First-principles data

Q: What does MACE-MPA-0+D3(BJ) (machine-learned potential) give for trigonal InGa3SeS3 (#156)?
A: The mean atomic volume is 24.0 Å³ per atom.

Q: What does PBEsol give for PdCd3 (Pm-3m)?
A: The mean atomic volume is 18.1 Å³ per atom.

Task: estimate the PBE result for trigonal MgZnTe2 (#156).
Answer: mean atomic volume 32.0 Å³ per atom

Task: estimate the PET-OMat-S (machine-learned potential) result for rhombohedral LiInO2 (#166).
Answer: mean atomic volume 11.2 Å³ per atom

Task: estimate the PBEsol result for tetragonal BaSrTiHfO6 (#82).
Answer: mean atomic volume 13.0 Å³ per atom

Task: estimate the PBEsol result for monoclinic FeCo2Pd2 (#12).
Answer: mean atomic volume 12.4 Å³ per atom

Q: What does MACE-MPA-0+D3(BJ) (machine-learned potential) give for monoclinic TiSn2S6 (#12)?
A: The mean atomic volume is 20.8 Å³ per atom.

Q: What does LDA give for 1T-SnSSe?
A: The mean atomic volume is 23.3 Å³ per atom.

Task: estimate the MACE-MPA-0 (machine-learned potential) result for cubic ScAg2Al (#225).
Answer: mean atomic volume 18.1 Å³ per atom
When it is measured, the volume is 17.68 Å³/atom (diffraction).

Task: estimate the SevenNet-0 (machine-learned potential) result for tetragonal BaPbHf2O6 (#121).
Answer: mean atomic volume 14.5 Å³ per atom

Task: estimate the PBE+D4 result for Cd3ZnS2Te2 (Cmm2).
Answer: mean atomic volume 28.2 Å³ per atom

Q: What does PET-OMat-S+D3(BJ) (machine-learned potential) give for rhombohedral AgInAsI (#160)?
A: The mean atomic volume is 31.3 Å³ per atom.

Task: estimate the r2SCAN result for monoclinic Mg6SeSTe4 (#8).
Answer: mean atomic volume 23.8 Å³ per atom

Q: What does PBEsol give for zircon-type YPO4?
A: The mean atomic volume is 11.9 Å³ per atom.
In the lab, it shows a volume of 11.87 Å³/atom (diffraction).

Q: What does r2SCAN give for orthorhombic InGa3Sb3As (#38)?
A: The mean atomic volume is 28.9 Å³ per atom.

Task: estimate the optB88-vdW result for FeB-type HfSi (Pnma).
Answer: mean atomic volume 17.2 Å³ per atom
As measured, it has a volume of 16.97 Å³/atom (diffraction).